First-principles data

compound, symmetry, system, theory, remark, result, lab value
ClCsFRb, #99, "(110) surface plane, 12.6 Å film", BLYP, doubtful: it includes the strain energy of another functional's geometry, surface energy γ 0.05 J m⁻², -
K2S, Fm-3m, "As substituting for S, 1 in 8", DFT (PBE), -, substitution energy 2.97 eV, -
GaAlSb2, R3m, "(11-20) surface, 8.8 Å film", PET-OMAD-S (machine-learned potential), -, surface energy γ 0.56 J m⁻², -
bcc potassium, -, "(001) surface plane, 5.2 Å film", DFT-LDA, -, electron work function 0.93 eV, K (Im-3m): work function 2.3 eV (approximate)
Nb₂Sn₆V₄Y, #21, -, SCAN, -, computed band gap 0.00 eV, -
Al₂PbS₄, #66, -, DFT (PBEsol), -, lattice parameter a 5.929 angstrom; unit-cell parameter b 10.28 angstrom; unit-cell parameter c 10.34 angstrom, -
tungsten disulfide, #194, "2D slab, 1 layer", r2SCAN meta-GGA, -, electron affinity χ 3.85 eV, "WS2 (R3m): electron affinity 3.62 eV (film, 1 layer, inverse photoemission with UPS)"
TiMnGa2, Pmmm, "(110) surface, 8.8 Å film", PW91, -, net magnetization 0.53 Bohr magnetons per atom, -
C₂CrTi, #166, "neutral Ti on the Cr site, 28-atom cell, from the pure elements", r2SCAN meta-GGA, doubtful: it includes the strain energy of another functional's geometry, E_f -2.07 eV, -
Ge₄Si₃Sn, #121, -, DFT (PBE), -, computed largest E_g near the Fermi energy 0.536 eV; computed HOMO-LUMO gap 0.536 eV, -
GeSi₃W₂, #38, -, MACE-MPA-0 (machine-learned potential), -, formation energy per atom -0.24 eV atom⁻¹, -
BaH₃LiPd, #194, -, WC, -, conduction-band effective mass 0.38 m0, -
InGaAlSb3, Imm2, "(100) surface, 11.1 Å film", PET-MAD-S 1.6+D3(BJ) (machine-learned potential), -, surface energy γ 0.67 J m⁻², -
B₂ScTa, #31, "(100) surface plane, 7.8 Å film", PET-OMAD-S (machine-learned potential), -, surface energy γ 2.92 J m⁻², -
GeSb2Se2Te2, -, sheet, DFT (PBE), doubtful, ionization potential (IP) 4.61 eV, -
yttrium antimonide, #71, -, DFT (PBEsol), -, average volume per atom 28.6 A^3/atom, YSb (Fm-3m): volume 29.28 Å³/atom (diffraction)
CdZnSe2, Cm, -, HSE06 hybrid DFT, -, computed band gap 1.98 eV, "CdZnSe2 (alloy, F-43m): band gap 2.1 eV (experimental value quoted from Adachi's 2009 compilation)"
Ge₃N₈Si₃, #174, "neutral Si on the Ge site, 28-atom cell", HSE06 hybrid DFT, -, computed largest E_g near the Fermi energy 4.903 eV; computed HOMO-LUMO gap 4.903 eV, -
CoNi₂PtSi₄, #11, -, DFT (PBEsol), -, average volume per atom 12.6 A^3/atom, -
MnP-type ZrTe, Pnma, "(001) surface, 10.5 Å film", DFT (PBE), -, surface energy γ 1.03 J m⁻², -
MoRu, #166, "(112̄0) surface plane, 8.3 Å film", DFT (PBE), -, computed band gap 0.00 eV, "bulk Mo0.5Ru0.5 (alloy): band gap 0 eV (a metal, no gap)"
SnGeO4, Cmmm, "(010) surface, 13.1 Å film", r2SCAN meta-GGA, -, ionization potential (IP) 7.78 eV, -
HfSTe, P63mc, "sheet, 3 layers", r2SCAN meta-GGA, doubtful, electron affinity χ 5.35 eV, -
AsGa₃NP, #8, -, DFT (PBEsol), -, N(E) within ~0.2 eV of E_F 0.017 states/eV per atom, -
ferroelectric orthorhombic zirconia, -, "(100) surface plane, 10.6 Å film", r2SCAN+rVV10, "doubtful: the cells may differ in a second way, such as a distortion that only some of them made, so their differences needn't come from the stated change", electron affinity χ 3.66 eV, ZrO2 (phase not stated): electron affinity 2.4 eV
Hf₂O₈TiZr, #111, -, SevenNet-l3i5 (machine-learned potential), doubtful: the cell and its end members may not have kept one structure, mixing energy relative to Hf₃ZrO₈ and Ti₃ZrO₈ in the P4̄2m structure -28.59 meV per atom, -
TaMo, R-3m, "neutral Mo vacancy (next to 6 Mo and 2 Ta), 32-atom cell", r2SCAN meta-GGA, -, average outward displacement of the defect's nearest neighbors -0.037 angstrom; maximum host-atom displacement 0.090 angstrom, -
Fe₂NiPt, #47, "(110) surface plane, 8.5 Å film", DFT (PBE), -, electron work function 4.86 eV, -
CN₂Ti₂V, #71, "(010) surface plane, 6.2 Å film", PET-OMat-S (machine-learned potential), -, surface energy γ 1.15 J m⁻², -
B₂HfTi, #31, -, DFT (PBE), -, N(E) within ~0.2 eV of E_F 0.504 states/eV per atom, -
ZrSn3S8, C2/m, -, r2SCAN+D3(BJ), -, formation energy per atom -0.87 eV atom⁻¹, -
Hf₄I₂MgN₆Zn, #139, -, DFT (PBEsol), -, S-wave velocity of the polycrystalline material 2.585 km/s; θ_D from elastic constants 350.4 K, -